LaGaO₃ (Imma) was studied in DFT-PBE, where its atomic volume equals 12.3 Å³ per atom. In experiments on LaGaO3 (Pnma), the volume is 11.78 Å³/atom (diffraction). Sn3Ge (C2/c) was studied in MACE-MPA-0 (machine-learned potential), where its atomic volume equals 26.1 Å³ per atom. GeH₄ (Cmcm) was studied in DFT (LDA), where its atomic volume equals 7.5 Å³ per atom. Within DFT-PBE, Pr₂Mn₃Ge₂ (Pmma) is found to have an atomic volume of 19.9 Å³ per atom.